## rhombohedral tin phosphide (Sn$_{4}$P$_{3}$) (space group R$\bar{3}$m), (10$\bar{1}$1) slab, t$_{film}$ = 6.9 Å
DFT (PBE) results
work function: 4.42 eV

## rhombohedral ordered Cd$_{0.6}$Zn$_{0.4}$S$_{0.6}$Se$_{0.4}$ (space group R3m), (11$\bar{2}$0) slab, t$_{film}$ = 6.1 Å
r2SCAN meta-GGA results
surface energy per unit area: 0.43 J/m^2

## monoclinic SnNbS$_{2}$Se$_{2}$ (space group Cm), sheet, 2-layer slab
PBE+D3(BJ) results
work function: 5.50 eV

## ordered W$_{0.5}$Mo$_{0.5}$Te$_{2}$, sheet
DFT (PBE) results
E$_{vac}$ − E$_{CBM}$: 3.71 eV

## tetragonal ordered Hf$_{0.25}$Zr$_{0.75}$O$_{2}$ (space group I$\bar{4}$2m), neutral vacancy on the zirconium sublattice (site 1 of 2), 24-atom supercell, referenced to the pure elements
PET-OMat-S (machine-learned potential) results
formation energy E$_{f}$: 16.02 eV

## Li2PtSb (space group F-43m)
DFT (PBE) results
electronic density of states near the Fermi level (within about 0.4 eV): 0.299 states/eV per atom

## NaNO2 (space group Imm2), (110) surface, 6.1 Å film
HSE06@PBE results
theoretical E$_{g}$ (direct): 4.733 eV
measured: bulk NaNO2 (Imm2): optical gap 3.14 eV (293.15 K, optical absorption edge)

## TaWSi4 (space group P-1)
r2SCAN meta-GGA results
bulk modulus K: 211 GPa

## tetragonal scandium zirconium carbide (ScZr$_{2}$C$_{3}$) (space group I4/mmm), (001) slab, t$_{film}$ = 20.8 Å
DFT (PBEsol) results
theoretical energy gap: 0.00 eV

## monoclinic B$_{3}$N$_{2}$P (space group Cm)
MACE-MPA-0 (machine-learned potential) results
remark: doubtful
enthalpy of formation: -0.58 eV per atom

## orthorhombic SiGe$_{2}$N$_{4}$ (space group Imma)
DFT (PBE) results
enthalpy of mixing ΔH$_{mix}$ from the Fd$\bar{3}$m end members Si$_{3}$N$_{4}$ and Ge$_{3}$N$_{4}$: -5.269 meV/atom

## tetragonal intermetallic WNi (space group P4/mmm), neutral vacancy on the nickel sublattice, 32-atom simulation cell
DFT (PBEsol) results
avg. 1NN radial relaxation around the defect (+ outward, − inward): -0.009 Å
largest displacement of a host atom: 0.096 Å

## monoclinic ordered In$_{0.8}$Ga$_{0.2}$P$_{0.4}$Sb$_{0.6}$ (space group Cm)
HSE06 hybrid DFT results
remark: doubtful: it includes the strain energy of another functional's geometry
enthalpy of mixing ΔH$_{mix}$ from the Imm2 end members In$_{5}$P$_{2}$Sb$_{3}$ and Ga$_{5}$P$_{2}$Sb$_{3}$: 20.24 meV/atom

## monoclinic NbTiGeSi$_{3}$ (space group C2)
DFT (PBEsol) results
theoretical energy gap: 0.00 eV

## monoclinic ordered BiSbS$_{1.5}$Te$_{1.5}$ (space group Cm), sheet, 1L
PBE+D3(BJ) results
remark: doubtful
ionization energy: 5.97 eV

## trigonal SnSi$_{2}$CGe$_{2}$ (space group P3m1), boron-for-silicon substitution (next to 1 C), (0001) biaxial strain ε$_{∥}$ = -2% (ordered-cell indexing), 25% B
DFT (PBEsol) results
remark: doubtful
cell spin magnetic moment: 0.256 Bohr magnetons
maximum local spin moment: 0.021 Bohr magnetons